Al1 In1 (P4/mmm), +4.5% strain applied along the [001] axis by r2SCAN => lowest optical phonon at the zone centre (negative if imaginary) 78.82 cm⁻¹
CdZnO2 (P-4m2), +0.75% uniaxial strain along [100] by PBE => energy relative to the unstrained cell 0.175 meV/atom
Bi1 Ga1 In1 P1 (P3m1) by PBE => calculated band gap 0.00 eV
Mn2 Os21 Ti5 (P-3m1) by PBE => largest spin moment on one atom 0.470 μB
TiSiO4 (F-43m), on the lattice of GeSiO4 by PBEsol (remark: doubtful) => bulk modulus 162 GPa
Bi1 Mn1 Na1 (P4/nmm), (110) biaxial strain, ε = +1.5% by TASK => calculated smallest direct gap 1.565 eV
Co2 Nb3 Ni1 Ru6 (Pmm2) by PET-OMat-S (machine-learned potential) => energy of formation -0.13 eV per atom
Mg3 S1 Te2 (P-3m1) by MACE-MPA-0 (machine-learned potential) (remark: without LO-TO splitting) => top optical phonon 267 cm⁻¹
Ge1 Pd4 Si1 (P-6m2) by PBEsol => energy of formation -0.50 eV per atom
O4 Ti1 W1 (Cmmm) by LDA => density of states within about 0.2 eV of the Fermi level 0.614 states/eV per atom
Al2 Ca1 O6 Zr1 (I-42m), pressurized to 5 GPa by PBE0@PBE => calculated band gap 5.38 eV
La1 Ni2 O6 Y1 (P4/mmm) by LDA => density of states within about 0.2 eV of the Fermi level 0.282 states/eV per atom
In5Al3N8 (C2/m) by SCAN => mean electron mass 0.17 electron masses
Mo1 N2 Nb1 (P-6m2), pressurized to 7.5 GPa by r2SCAN => change in volume -2.124 %
O6 Sc2 Si1 Zn1 (I4/m), pressurized to 4 GPa by HSE06+D3(BJ) => calculated band gap 3.72 eV
cristobalite-type BAsO4 (I-4), +1.5% biaxial strain in the (110) plane by PBE => calculated band gap 4.54 eV
BiSe3 (P4/mmm), on the lattice of AuSe3 by PBE+D3(BJ) => density of states within about 0.2 eV of the Fermi level 0.488 states/eV per atom, elastic constant C11 253.0 GPa, elastic constant C12 80.64 GPa, elastic constant C13 74.27 GPa, elastic constant C33 204.8 GPa, elastic constant C44 -4.92 GPa
Ag3 Cu3 Sn2 (Pmm2), pressurized to 10 GPa by PBEsol => longest distance from Ag to its first shell of neighbours 2.917 Å, change in volume -7.087 %
Al1 In2 P2 Sb1 (Imm2) by PBE => mean electron mass 0.06 electron masses
Al3 As4 B1 (P-43m) by PBE (remark: without LO-TO splitting) => top optical phonon 509 cm⁻¹
Cd5 Hg1 S6 (P3m1), +2.25% [0001]/[11-20] shear strain by PBEsol => calculated smallest direct gap 0.602 eV
Al2 As1 P1 (F-43m) by GFN1-xTB (tight binding) => shear modulus (Hill average) 33.35 GPa, Young's modulus (Hill average) 86.15 GPa, highest zone-centre vibration of the computed cell 388.3 cm⁻¹, energy relative to the R3m order 0.215 meV/atom
Ru3 Si2 Y1 (P6/mmm), (10-10) biaxial strain, ε = +3% by PBEsol => volume 16.2 Å³ per atom
ScInGa2O6 (R3) by revPBE => calculated band gap 2.69 eV
Zr3HfO8 (P-4m2), +2.25% biaxial strain in the (001) plane by PBEsol => energy relative to the unstrained cell 18.72 meV/atom, mean in-plane stress, positive in tension 12.11 GPa
Ga1 N2 Sc1 (P3m1), (11-20) biaxial strain, ε = +3% by HSE06 => calculated smallest direct gap 2.910 eV
Ge1 Mn1 P2 S6, free-standing 2D crystal by PBEsol => largest spin moment on one atom 4.085 μB
Bi1 O6 Pb2 Ta1 (Pmm2) by rev-vdW-DF2 => volume 17.0 Å³ per atom
TaMnFe4 (P-6m2) by PBEsol => density of states within about 0.4 eV of the Fermi level 1.058 states/eV per atom, spin polarisation near the Fermi level 2.79 %, largest spin moment on one atom 3.263 μB
SrZrSi2 (Amm2) by PBEsol => volume 21.9 Å³ per atom
Ca3 In1 (Fm-3m), (111) biaxial strain, ε = -0.75% by PBE => density of states within about 0.2 eV of the Fermi level 0.660 states/eV per atom, mean Fermi velocity 4.401 10⁵ m/s, energy relative to the unstrained cell 0.769 meV/atom, mean in-plane stress, positive in tension -0.540 GPa
rock-salt CsH (Fm-3m) by WC => volume 30.8 Å³ per atom [experimental value: volume 32.40 Å³/atom (diffraction)]